| Crystal | Symmetry | Case | Method | Remark | Result | experiment |
|---|---|---|---|---|---|---|
| Ge2 Ni3 Pt3 Si1 | Pm | -3% biaxial strain in the (001) plane | DFT-PBEsol | - | lattice parameter along the a axis 6.052 angstrom; unit-cell parameter b 3.369 angstrom; unit-cell parameter c 6.437 angstrom; ρ 13.29 g/cc; mean NN distance 2.339 angstrom; d_min(Ge–first shell) 2.290 angstrom | - |
| Bi2 Ge1 S4 | - | 2D sheet, on the lattice of GeBi2Se4 | SCAN | - | density of states N(E) averaged over approximately EF ± 0.2 eV 0.219 states/eV per atom | - |
| hexagonal GST225 | - | +2% uniaxial strain along [11-20] | HSE06@PBE | - | computed VBM–CBM gap 0.43 eV | unstrained Ge2Sb2Te5 (hexagonal, P-3m1): optical gap = 0.5 eV |
| ordered Ba0.5Sr0.5MnO3 | P-6m2 | - | rSCAN | not the ground state | largest local spin magnetic moment μ_spin 2.785 μB | - |
| CoFeSe2 | P-4m2 | - | DFT (LDA) | - | computed VBM–CBM gap 0.00 eV | - |
| Al3 Mo1 Ni3 Ti1 | R3m | - | PET-OMat-S (machine-learned potential) | - | VRH shear modulus G 48.31 GPa; Young's modulus (Voigt–Reuss–Hill average) 131.0 GPa; C11 240.5 GPa; C12 137.4 GPa; C13 86.69 GPa; C33 259.0 GPa | - |
| Au3 Pb1 | Pmmn | - | DFT-PBEsol | - | density of states N(E) averaged over approximately EF ± 0.2 eV 0.292 states/eV per atom | - |
| Au3 Cu3 In1 Sn1 | Pmm2 | - | DFT-PBEsol | - | ρ 12.25 g/cc; mean NN distance 2.594 angstrom; lattice parameter along the a axis 2.958 angstrom; unit-cell parameter b 7.982 angstrom; unit-cell parameter c 5.827 angstrom; d_avg (Cu site to first-shell neighbours) 2.673 angstrom | - |
| As3 B1 Ga1 In1 | P3m1 | - | SevenNet-0 (machine-learned potential) | - | C44 17.67 GPa | - |
| cubic SrRuO3 | Pm-3m | - | DFT (LDA) | doubtful: it includes the strain energy of another functional's geometry | heat of formation -2.35 eV atom⁻¹ | - |
| cobalt sulfoantimonide (CoSbS) | P2_13 | -2.4% biaxial strain in the (001) plane | DFT-r2SCAN | - | computed VBM–CBM gap 0.79 eV | unstrained CoSbS (pararammelsbergite type, Pbca): band gap = 0.5 eV (thermal gap, from data above 600 K, resistivity vs temperature) |
| ordered W0.5Mo0.5Se2 | - | 2D sheet | GFN1-xTB (tight binding) | without LO-TO splitting | maximum zone-center phonon frequency (no LO-TO splitting) 308 cm^-1 | - |
| boron nitride (BN) | P-6m2 | -1% uniaxial strain along [11-20] | GW (G₀W₀@PBE) | - | computed VBM–CBM gap 5.79 eV | unstrained BN (P-6m2): optical gap = 6.04 eV (deep-UV cryogenic micro-photoluminescence of the exciton) |
| C2 Nb1 Sc1 | P4/mmm | - | DFT-r2SCAN | - | density of states N(E) averaged over approximately EF ± 0.2 eV 0.159 states/eV per atom; average electron speed at the Fermi level 5.066 10⁵ m/s | - |
| Al9 Hg1 Mn1 Mo1 | P-6m2 | - | DFT-r2SCAN | - | density of states N(E) averaged over approximately EF ± 0.4 eV 0.543 states/eV per atom | - |
| Co2NiCu | R3m | +2.4% biaxial strain in the (10-10) plane, other dimensions held | DFT-PBEsol | - | density of states N(E) averaged over approximately EF ± 0.2 eV 0.920 states/eV per atom; average electron speed at the Fermi level 3.163 10⁵ m/s; near-EF spin polarization -61.68 %; largest local spin magnetic moment μ_spin 1.641 μB; energy difference ΔE with respect to the unstrained lattice 17.59 meV per atom; mean in-plane stress σ∥ (positive = tensile) 10.45 GPa | - |
| ordered Ge0.75Si0.25O2 | C2 | +1.6% biaxial strain in the (010) plane | HSE06@PBE | - | computed VBM–CBM gap 5.48 eV | - |
| cubic tantalum(III) nitride | - | - | DFT-PBEsol | - | bulk modulus K 360 GPa | TaN (phase not stated): bulk modulus = 288 GPa |
| Co1 Ni1 Pt2 | Cmmm | +1% biaxial strain in the (010) plane | MACE-MPA-0 (machine-learned potential) | - | mean atomic volume 13.6 A^3/atom | - |
| Se4 Sn1 Zr1 | P2/m | - | PBE+D3(BJ) | - | d_min(Se–first shell) 2.686 angstrom; longest Se–neighbour distance in the first coordination sphere 2.801 angstrom | - |
| Cd1 S1 Te5 Zn5 | P3m1 | - | DFT-PBEsol | - | bulk modulus K 50 GPa | - |
| Sc3AlIn2N6 | P31m | on the lattice of Ga3AlIn2N6 | DFT-PBEsol | - | computed VBM–CBM gap 2.31 eV | - |
| GeSnO3 | Amm2 | at 7.5 GPa | PET-OMat-S (machine-learned potential) | without LO-TO splitting | maximum zone-center phonon frequency (no LO-TO splitting) 737 cm^-1 | - |
| wurtzite mercury(II) selenide | - | - | DFT-PBEsol | - | mean atomic volume 29.1 A^3/atom | HgSe (F-43m): volume = 28.15 Å³/atom (diffraction) |